Within DFT-HSE06, mercurous oxide (Hg2O) (Cmcm) is found to have a calculated direct gap E_g^dir of 1.77 eV.

ordered K0.5Na0.5TaO3 (R3) was studied in DFT-HSE06, where its calculated direct gap E_g^dir equals 3.76 eV.

BaAg2SnS4 (I222) was studied in DFT-HSE06, where its calculated direct gap E_g^dir equals 1.94 eV.

Within DFT-HSE06, RbGe3TaO9 (P-6c2) is found to have a calculated direct gap E_g^dir of 5.71 eV.

silver antimony sulfide (AgSbS2) (C2) was studied in rev-vdW-DF2, where its calculated direct gap E_g^dir equals 0.48 eV. Measurements on AgSbS2 (miargyrite, monoclinic, Cc) find a band gap of 1.72 eV (powder, diffuse reflectance spectroscopy).

Within DFT-HSE06, Be2SiS4 (I-4) is found to have a calculated direct gap E_g^dir of 3.54 eV.

ordered BaZr0.5Ti0.5O3 (Amm2) was studied in DFT-HSE06, where its calculated direct gap E_g^dir equals 4.69 eV.

ScAcO3 (Imma) was studied in DFT-HSE06, where its calculated direct gap E_g^dir equals 5.72 eV.

Within DFT-HSE06, Bi2GeTe4 (R-3m) is found to have a calculated direct gap E_g^dir of 1.14 eV. In experiments on it, the optical gap is 0.23 eV (298 K).

BaY2Si3O10 (P21/m) was studied in DFT-HSE06, where its calculated direct gap E_g^dir equals 6.69 eV.

Within DFT-r2SCAN, Y3Au3Sb4 (I-43d) is found to have a calculated direct gap E_g^dir of 0.90 eV.

Within DFT-HSE06, NaSbSe2 (Pc) is found to have a calculated direct gap E_g^dir of 0.91 eV. Measurements on NaSbSe2 (Fm-3m) find a band gap of 1.3 eV (298 K, approximate).

Within DFT-HSE06, SrTiN2 (P4/nmm) is found to have a calculated direct gap E_g^dir of 1.94 eV. In experiments on SrTiN2 (P4/nmm), the band gap is 1.63 eV (polycrystal, optical absorption edge).

Within DFT-HSE06, (HF)(NF3) (Cmc21) is found to have a calculated direct gap E_g^dir of 9.03 eV.

Within DFT-HSE06, SnBrF3 (Cmc21) is found to have a calculated direct gap E_g^dir of 2.24 eV.

Na2GeTe3 (Cmc21) was studied in r²SCAN+rVV10, where its calculated direct gap E_g^dir equals 1.29 eV.